DFT results

compound	symmetry	case	experiment	theory	remark	result
GeP3	R-3m	-	volume 17.81 Å³/atom (diffraction)	r2SCAN+rVV10, at 300 K with vibrations	-	volume at 300 K with vibrations by r2SCAN 18.02 Å³ per atom
ZnB2O4	I-4, tetragonal	-	-	DFT (r2SCAN)	-	volume 8.3 Å³ per atom
Ta$_{3}$Hg$_{2}$Se$_{6}$	Pc, monoclinic	(100) surface	-	r2SCAN+rVV10	-	surface energy 0.20 J/m²
Zr3TiNb2N	Fd-3m	-	-	DFT (r2SCAN)	-	density 6.99 g/cm³; energy above competing phases 100 meV/atom; cohesive energy 6.14 eV/atom; states at Fermi level 0.85 per eV per atom
HoKS$_{2}$	R$\bar{3}$m, rhombohedral	-	-	r2SCAN+rVV10	4f moments left out	net moment 0.00 μB per atom
Cr$_{3}$CsO$_{8}$	Pnma, orthorhombic	-	-	HSE06, on the structure from r2SCAN+U	-	electronic permittivity 3.66
Al$_{2}$MgAs$_{2}$S	Cmc2$_{1}$, orthorhombic	-	-	hybrid DFT (HSE06)	-	net moment 0.00 μB per atom
Hf$_{2}$Th$_{2}$P$_{2}$O$_{5}$	I4/mmm, tetragonal	-	-	DFT (r2SCAN)	-	density 8.24 g/cm³; energy above competing phases 109 meV/atom; cohesive energy 7.24 eV/atom
Y$_{2}$Ca$_{3}$As$_{3}$	P6$_{3}$/mcm, hexagonal	-	-	r2SCAN, from the optical spectrum	-	plasma energy of the free electrons 1.99 eV
delafossite copper indium oxide	R$\bar{3}$m, rhombohedral	(01$\bar{1}$2) surface	-	r2SCAN+U	-	ionization potential 5.34 eV
ordered AcMg$_{0.5}$Cd$_{1.5}$Al$_{2}$	P$\bar{4}$m2, tetragonal	spin-orbit: if heavy	-	the bands' velocities (r2SCAN, with PBEsol's spin-orbit correction)	-	plasma energy in r2SCAN, with any correction for spin-orbit coupling 4.12 eV
Li2Al	Immm	-	-	DFT (r2SCAN)	-	density 1.36 g/cm³; cohesive energy 2.36 eV/atom; states at Fermi level 0.279 per eV per atom
GaAuZn$_{2}$Te$_{4}$	I$\bar{4}$2m, tetragonal	-	-	DFT (r2SCAN)	-	density 6.44 g/cm³; energy above competing phases 21 meV/atom; cohesive energy 2.70 eV/atom
PtPdSi	P$\bar{6}$2m, hexagonal	-	-	DFT (r2SCAN)	-	volume 14.4 Å³ per atom
ordered SbBr$_{2.5}$Cl$_{0.5}$	P1, triclinic	(1$\bar{1}$0) surface	-	r2SCAN+rVV10	-	surface energy 0.14 J/m²
wolframite indium niobate	-	-	-	r2SCANh, of the electrons alone, at long wavelengths	-	birefringence 0.100; refractive index 2.141
Hg2Zn5Se5	Pm	gap: HSE06	-	Meep, on r2SCAN+rVV10	-	mask's difference in best focus between two pitches 6.4 nm; contrast of the mask's dense lines 94.9 %
GaGeSe	P6$_{3}$mc, hexagonal	-	-	HSE06 with spin-orbit coupling where it matters	-	mean electron mass 0.13 electron masses
BeHgTe2	Pmc2_1	-	-	r2SCAN+rVV10	-	net moment 0.00 μB per atom
YB4	P4/mbm	-	-	G0W0@r2SCAN	-	lifetime of electrons at 2 eV by G0W0 11.8 fs; inelastic mean free path of electrons at 2 eV by G0W0 10.0 nm; inelastic mean free path of electrons at 5 eV by G0W0 1.2 nm; lifetime of holes at 2 eV by G0W0 17.0 fs; inelastic mean free path of holes at 2 eV by G0W0 5.6 nm
Sn4O7	P2/m	-	-	DFT (r2SCAN)	-	energy of formation -1.76 eV per atom
Na$_{3}$HTe	P6$_{3}$/mmc, hexagonal	-	-	strained cells' levels (r2SCAN, without spin-orbit coupling)	-	holes' deformation potential 1.3 eV
Mg2IrTcO6	R3	-	-	DFT (r2SCAN)	-	energy of formation -1.90 eV per atom
PdFeAs	P2$_{1}$/m, monoclinic	-	-	DFT (r2SCAN)	-	net moment 0.00 μB per atom